compound & space group & system & theory & remark & result & lab value \\
\hline
KGeSiH & Pmn2$_1$ & - & r2SCAN & - & heat of formation -0.18 eV/atom & - \\
Rb$_3$C$_6$H$_2$ & R$\bar{3}$m & - & r2SCAN+rVV10, for the best-conducting or the mean polarisation & - & ħω_p of the lowest plasmon (most conductive polarisation or polarisation average) 2.20 eV & - \\
PaSb$_2$ & P4/nmm & - & r2SCAN & - & magnetic moment per atom 0.00 Bohr magnetons per atom & - \\
AlGa$_2$N$_3$ & Cmc2$_1$ & - & a calculation of effective masses (r2SCAN on HSE06's structure, without spin-orbit coupling) & - & hole effective mass in the lightest direction 1.18 m_0; hole effective mass in the heaviest direction 2.03 m_0; splitting between the top two valence bands at the VBM 0.02 eV; r2SCAN minimum direct CB1–CB2 splitting near the CBM 2.27 eV; smallest energy separation to the next band among states near the valence band maximum 0.00 eV & - \\
L12 YAl3 & Pm-3m & wavelength: 555, thickness: 10 & r2SCAN, for the best-conducting or the mean polarisation & above a zero of ε1 at 1.06 eV that is too damped to count & ħω_p of the lowest plasmon (most conductive polarisation or polarisation average) 14.89 eV & - \\
Zr$_2$PN & P6$_3$/mmc & - & r2SCAN+rVV10 & - & heat of formation -1.71 eV/atom & - \\
Zn$_2$Mo & Cmcm & - & r2SCAN & - & magnetic moment per atom 0.00 Bohr magnetons per atom & - \\
Sc$_2$MgS$_4$ & Imma & - & r2SCAN & - & CBM effective mass 0.59 m_0 & - \\
LiAgBr2 & P4/mmm & - & r2SCAN & - & heat of formation -1.08 eV/atom & - \\
Cs2NaBP2 & Immm & - & r2SCAN & - & V/N 33.2 A^3/atom & - \\
Sc2SnC & P63/mmc & - & r2SCAN & - & solar absorptance of a flat surface 47 %; LSPR quality factor −ε′/ε″ (λ = 633 nm) 0.19; optical reflectivity at a wavelength of 633 nm 57 %; visible light transmittance of a film 10 nm thick 33 %; 633 nm reflectivity contrast between light polarizations 27 points; imaginary part of the interband dielectric function averaged over 800–2500 nm 11.8 & - \\
RhTe$_2$ & Pnnm & - & r2SCAN+rVV10 & - & V/N 23.8 A^3/atom & RhTe2 (Pa-3): volume = 22.27 Å³/atom (diffraction) \\
Rh2S3 & Pbcn & - & r2SCAN & - & wave-like tunneling fraction of the lattice thermal conductivity at 300 K from the Boltzmann transport equation with r2SCAN 1 %; r2SCAN anisotropy ratio (max/min) of the lattice thermal conductivity κ$_L$ at 300 K 1.4; lattice thermal conductivity along the least conductive direction at 300 K (r2SCAN) 17.70 W/mK; mean relative phonon linewidth at 300 K (r2SCAN) 0.4 %; largest eigenvalue of κ$_{lat}$ (r2SCAN, phonon BTE, T = 300 K) 23.94 W/mK; phonon mean free path at 50% cumulative lattice thermal conductivity at 300 K (BTE, r2SCAN) 110.2 nm & - \\
Nb$_2$NaPTe$_2$ & P$\bar{3}$m1 & - & PBE & - & V/N 23.1 A^3/atom & - \\
Ga$_2$Zn$_2$La & I4/mmm & - & PBEsol & - & resistivity ρ at 300 K 13.6 μΩ cm & - \\
CaNbB4 & P6/mmm & - & r2SCAN & - & electrical resistivity due to phonon scattering at 300 K in the direction of highest conductivity, calculated with r²SCAN 16.41 μΩ cm; r2SCAN electrical resistivity anisotropy ratio (max/min) 2.3; electron-phonon resistivity at 77 K in the Ziman approximation 1.02 μΩ cm; phonon-limited temperature coefficient of resistivity α (r2SCAN, 300 K) 0.507 % per K; r2SCAN Drude scattering time τ at 300 K 11.8 fs; r2SCAN plasma frequency 4.53 eV & - \\